DFT results

Rh4SnAs (R-3m) was studied in DFT (PBEsol), where its V/N equals 16.6 Å³ per atom.
monoclinic Au3CuSn4 (C2/m) (+1% biaxial strain in the (001) plane) was studied in optB88-vdW, where its D(E) averaged from about 0.2 eV below to about 0.2 eV above E_F equals 0.359 states/eV per atom, its strain energy equals 1.380 meV atom⁻¹ and its mean in-plane stress (negative in compression) equals 0.862 GPa.
Within r²SCAN+rVV10, orthorhombic ordered W0.25Mo0.75Te2 (Pmm2) (remark: doubtful) is found to have a directionally averaged hole effective mass (harmonic mean) of 1.358 m0.
awaruite (Ni3Fe) (-4.5% biaxial strain in the (001) plane, other dimensions held) was studied in DFT-LDA, where its density of states at the Fermi energy equals 0.736 states/eV per atom, its avg. Fermi velocity v_F equals 3.168 10⁵ m/s, its spin polarization P close to the Fermi level equals -57.74 % and its maximum spin magnetic moment on a single atom equals 2.701 Bohr magnetons. When unstrained Ni3Fe (Pm-3m) is measured, the ordered moment is 2.97 μB (for Fe, neutron diffraction).
Within r²SCAN+D3(BJ), monoclinic WMo3SeTe7 (Pm) (+2.4% biaxial strain in the (001) plane) is found to have a cell length a of 6.390 Å, a cell length b of 3.551 Å, a length of lattice vector c of 13.54 Å, a density ρ of 7.808 g/cm^3, an average nearest-neighbor distance ⟨d_NN⟩ of 2.717 Å and a smallest first-neighbour distance of tellurium of 2.696 Å.
monoclinic NaCrNbS4 (P2/m) was studied in DFT (PBE), where its total magnetic moment per atom equals 0.36 μ_B/atom.
Within DFT-LDA, Ti2VS2Se4 (P3m1) (remark: doubtful: it includes the strain energy of another functional's geometry) is found to have a formation energy of -1.09 eV per atom.
Within DFT-LDA, tetragonal EuSrSe2 (P4/mmm) is found to have a total magnetic moment per atom of 1.74 μ_B/atom.